crystal & space group & theory & result & measured \\
\hline
bcc niobium metal & - & r²SCAN & longitudinal speed of sound 4.93 km/s; transverse speed of sound 1.67 km/s; Debye temperature 204 K & longitudinal speed of sound 4.92 km/s (polycrystal, 293 K), transverse speed of sound 2100 m/s (bcc), Debye temperature 277 K (low-temperature limit) \\
zinc-blende BP & F-43m & r²SCAN-L & volume 12 Å³/atom & volume 11.77 Å³/atom (diffraction) \\